Computed values

In the lab, MnSe (P63mc) at ambient pressure shows a volume of 24.70 Å³/atom (diffraction). Calculations on MnSe in P6_3/mmc, no. 194 (at 16 GPa) with revPBE (remark: not the ground state) yield a volume of 14.3 Å³ per atom.

With MACE-MPA-0 (machine-learned potential), we obtain for chromite (Cr2FeO4) (-1% biaxial strain in the (001) plane) an energy relative to the unstrained cell of 1.291 meV/atom and a mean in-plane stress, positive in tension of -1.855 GPa.

In the lab, RuSrO3 (Pnma) at ambient pressure shows an ordered moment of 1.4 μB (for Ru, neutron powder diffraction). Calculations on cubic perovskite RuSrO3 (at 10 GPa) with DFT-PBEsol yield a density of states within about 0.2 eV of the Fermi level of 0.599 states/eV per atom, a spin polarisation near the Fermi level of 8.49 % and a largest spin moment on one atom of 0.857 μB.

Calculations on Ge3S2Se4 in P-3m1 with r2SCAN+D3(BJ) yield a density of 5.076 g/cm³, a mean distance to the nearest neighbour of 2.504 Å, a lattice constant a of 3.531 Å, a lattice constant c of 18.11 Å and a mean distance from the Ge site to its 6 nearest neighbours of 2.504 Å.